crystal  space group  functional  remark  result  measured
rhombohedral ScLiS2  R-3m  HSE06  -  theoretical smallest direct gap 3.65 eV  -
Pb2TeBr2  Pnma  HSEsol  -  theoretical smallest direct gap 1.99 eV; theoretical electronic band gap Eg with SOC included 1.40 eV; mass density 7.24 g cm⁻³; E_compound − E_competing phases 26 meV/atom  -
tetragonal SnHgNa2S4  I-4  HSE06  -  theoretical smallest direct gap 2.63 eV; mass density 3.77 g cm⁻³; E_compound − E_competing phases 0 meV/atom  -
orthorhombic TiSr7N6  Pbcn  HSE06  -  theoretical smallest direct gap 2.41 eV  -
Zn2OSe  I-42d  HSE06  -  theoretical smallest direct gap 1.84 eV  -
rhombohedral AlGeTe3  R-3  HSE06  -  theoretical smallest direct gap 1.83 eV  -
orthorhombic Ti5CaO11  Pnma  HSE06  -  theoretical smallest direct gap 4.59 eV; mass density 3.77 g cm⁻³; E_compound − E_competing phases -1 meV/atom  -
cubic Sn2Ho2O7  Fd-3m  r²SCANh  4f levels left out  theoretical smallest direct gap 4.51 eV  -
orthorhombic Y2Te2Se  Immm  HSE06+D3  -  theoretical smallest direct gap 1.21 eV; mass density 5.57 g cm⁻³  -
Zn2Ge2As3P  C2  HSE06  -  theoretical smallest direct gap 1.35 eV  -
monoclinic Hg3SbI2Cl  Pm  HSE06  -  theoretical smallest direct gap 1.13 eV  -
LuAsO4  I41/amd  HSE06  -  theoretical smallest direct gap 6.03 eV; mass density 6.86 g cm⁻³; E_compound − E_competing phases -185 meV/atom  -
monoclinic Na2MgZrP2O12S  Cc  HSE06  -  theoretical smallest direct gap 5.76 eV  -
Ca5CrN5  C2/m  HSE06  -  theoretical smallest direct gap 0.78 eV  -
Ca2Mn3O8  C2/m  r2SCAN  -  theoretical smallest direct gap 2.18 eV  -
tetragonal In2GeSe  I-42d  HSE06  -  theoretical smallest direct gap 0.49 eV; theoretical electronic band gap Eg with SOC included 0.39 eV  -
rhombohedral BiAlO3  R3c  HSE06  -  theoretical smallest direct gap 4.09 eV; theoretical electronic band gap Eg with SOC included 3.63 eV  -
ZrVF6  Fm-3m  HSE06  -  theoretical smallest direct gap 3.30 eV; theoretical electronic band gap Eg with SOC included 3.19 eV  -
Ruddlesden-Popper Sr2TiO4  I4/mmm  HSE06  -  theoretical smallest direct gap 3.76 eV; mass density 5.05 g cm⁻³; E_compound − E_competing phases -11 meV/atom  density = 4.7 g/cm³
YMoN3  C2/c  HSE06  -  theoretical smallest direct gap 3.24 eV  -
wurtzite-kesterite ZnAg2SiS4  -  HSE06  -  theoretical smallest direct gap 3.07 eV  optical gap = 3.28 eV (at an unstated temperature, by diffuse reflectance spectroscopy)
SrCd2O3  Immm  HSE06  -  theoretical smallest direct gap 2.07 eV; theoretical electronic band gap Eg with SOC included 1.35 eV; mass density 6.66 g cm⁻³; E_compound − E_competing phases 75 meV/atom  -
orthorhombic AlSmO3  Pnma  HSE06  4f levels left out  theoretical smallest direct gap 6.21 eV  -
monoclinic BiLaS3  P2_1/m  HSE06  -  theoretical smallest direct gap 1.95 eV  -